DFT results

Compound & Symmetry & Theory & Result & experiment \\
\hline
CaThN2 & I41/amd & hybrid DFT (HSE06) & formation enthalpy -1.5 eV/atom & - \\
Ba3BeO3Te & P63/mmc & hybrid DFT (HSE06) & computed electronic band gap 4.0 eV & - \\
In2Te2Se & Cc & hybrid DFT (HSE06) & computed electronic band gap 1.7 eV & - \\
SrRhGeH & P4/nmm & DFT (r2SCAN) & resistivity ρ at 300 K 29 μΩ cm & - \\
SbAsBr6 & P31c & r2SCAN+D3 & formation enthalpy -0.6 eV/atom & - \\
Th3IrBe2Al3 & P-62m & DFT (r2SCAN) & formation enthalpy -0.5 eV/atom & - \\
MgZn12 & C2/m & DFT (r2SCAN) & formation enthalpy 0.0 eV/atom & - \\
BaBr2 & P4/n & r2SCAN+rVV10 & mean atomic volume 36 Å³ per atom & BaBr2 (Pnma): volume = 33.90 Å³/atom (diffraction) \\
ScGe2 & Cmcm & DFT-PBEsol & mean atomic volume 18 Å³ per atom & - \\
PaRhGa2 & Cmcm & DFT-PBE & formation enthalpy -0.6 eV/atom & - \\
NaPdPCl6 & P1 & r2SCAN+rVV10 & ρ 2.69 g/cm^3; energy above the lowest-energy combination of other phases 31 meV atom⁻¹; atomization energy per atom 2.98 eV/atom & - \\
Y2RuCl2 & R-3m & r2SCAN+rVV10 & ρ 4.90 g/cm^3; energy above the lowest-energy combination of other phases 169 meV atom⁻¹; atomization energy per atom 5.06 eV/atom; Fermi-level density of states 0.47 per eV per atom & - \\
Ti2AlB2 & P63/mmc & DFT (r2SCAN) & minimum over directions of the r2SCAN phonon-limited resistivity ρ at 300 K 11.66 μΩ cm; maximum-to-minimum directional resistivity ratio from the r²SCAN functional 3.53; Ziman resistivity ρe-ph at T = 77 K (r²SCAN) 0.90 μΩ cm; phonon-limited temperature coefficient of resistivity α (300 K) 0.44 % per K; Drude mean free time of electrons at 300 K from the r2SCAN functional 21.6 fs; plasma energy ħω_p (r2SCAN) 3.85 eV & - \\
NaCu4As2 & R-3m & DFT (r2SCAN) & mean atomic volume 16 Å³ per atom & - \\
KAgBeF4 & I-4 & r2SCAN+rVV10 & computed Kane energy at the minimum direct band gap 0.05 eV & - \\
Ni3Be2Si2 & R-3m & DFT-PBEsol & ρ 5.71 g/cm^3; Fermi-level density of states 0.29 per eV per atom & - \\